Within HSE, tetragonal Rh3Ti2Y (P4/mmm) is found to have a volume of 16.3 Å³/atom. Within GGA-PBEsol, HfTiN (P3m1) is found to have a formation energy of -1.33 eV/atom. monoclinic NbTaO2Br4I2 (Cm) (uniaxially strained by +1.6% along [001], zero transverse strain) was studied in SevenNet-0+D3(BJ) (machine-learned potential), where its energy relative to the unstrained cell equals 0.416 meV/atom and its uniaxial stress, positive in tension equals 0.296 GPa. MgAg2SiTe4 (I-4) was studied in PET-MAD-S 1.6 (machine-learned potential), where its elastic constant C44 equals 19.45 GPa, its Poisson's ratio (Hill average) equals 0.350, its longitudinal speed of sound in a polycrystal equals 3.466 km/s, its transverse speed of sound in a polycrystal equals 1.666 km/s and its elastic Debye temperature equals 177.1 K. tetragonal Ag2RbKSe2 (P4mm) was studied in GGA-PBEsol, where its highest zone-centre vibration of the computed cell equals 146.8 cm⁻¹ and its energy of mixing from KAgSe and RbAgSe in the P4/nmm structure equals 2.997 meV/atom. Within GGA-PBEsol, Na6OTe2 (P-3m1) is found to have a volume of 23.1 Å³/atom. cubic barium aluminum niobate (Ba2AlNbO6) (Fm-3m) was studied in MACE-MPA-0 (machine-learned potential) (remark: without LO-TO splitting), where its highest zone-center phonon frequency equals 731 cm-1. Within sX-LDA, 1T-hafnium diselenide (uniaxially strained by +2% along [0001], zero transverse strain) is found to have a calculated smallest direct gap of 1.782 eV. In the lab, unstrained HfSe2 (1T, P-3m1) shows a smallest direct gap of 2.02 eV (reflectivity). rhombohedral GaZr2C (R3m) was studied in r²SCAN, where its resistivity times mean free path, ρλ (in the basal plane) equals 14.17 10⁻¹⁶ Ω m² and its resistivity times mean free path, ρλ (along c) equals 73.22 10⁻¹⁶ Ω m². Within r²SCAN, Ir4Ni (R-3m) (-3% biaxial strain in the (0001) plane) is found to have a volume of 13.0 Å³/atom. LaRu2Ge2 (I4/mmm) was studied in r²SCAN, where its lowest optical phonon at the zone centre (negative if imaginary) equals 102.2 cm⁻¹. Within AM05, orthorhombic chromium tetraboride (CrB4) (Immm) (uniaxially strained by +1.6% along [100], zero transverse strain) is found to have a density of states within about 0.2 eV of the Fermi level of 0.123 states/eV per atom.